Computed values

Compound, Symmetry, Case, Method, Result, measured
Cd3SSe5Zn3, "Cm, No. 8", -, BLYP+D3, mean electron effective mass 0.09 electron masses, -
Hg4SeTe4Zn, "R3m, No. 160", under uniaxial strain of +1% in the [0001] direction, HSE06, calculated band gap 0.00 eV, -
Hf3O2Sb4Zr, "Amm2, No. 38", -, r2SCAN, density of states within about 0.2 eV of the Fermi level 0.141 states/eV per atom, -
AuNi2Sn4, "R-3m, No. 166", -, PBEsol, volume 19.4 Å³ per atom, -
Mo5Ti3, "P4/mmm, No. 123", constrained to the Ti3Co5 lattice, PBEsol, elastic constant C33 735.6 GPa; elastic constant C44 67.43 GPa; Poisson's ratio (Hill average) 0.392; longitudinal speed of sound in a polycrystal 7.563 km/s; transverse speed of sound in a polycrystal 3.185 km/s; elastic Debye temperature 466.8 K, -
Al2GaN6Sc3, "Cm, No. 8", under uniaxial strain of +1.6% in the [001] direction, PBEsol, mean electron effective mass 0.74 electron masses, -
Si5Sn3Y4, "C2, No. 5", -, optPBE-vdW, density of states within about 0.4 eV of the Fermi level 0.427 states/eV per atom, -
CaMn2P2, I4/mmm, spins ferromagnetic, PBEsol, volume 14.4 Å³ per atom, -
SeO2, Pmc21, +1.5% biaxial strain in the (100) plane, PBE0, calculated smallest direct gap 6.270 eV; median energy of the optical transitions 9.540 eV, -
double perovskite Ba2FeMoO6, "Fm-3m, No. 225", -, r2SCAN, net magnetic moment 0.40 μB per atom, "saturation moment per atom 0.36 μB (powder, SQUID magnetometry)"
V2WSi6, C222, +2% uniaxial strain along [001], r2SCAN, longest distance from W to its first shell of neighbours 2.645 Å; mean transverse strain -0.424 %, -
GeRe2Si, "P21, No. 4", -, r²SCAN+SOC, formation energy -0.01 eV per atom, -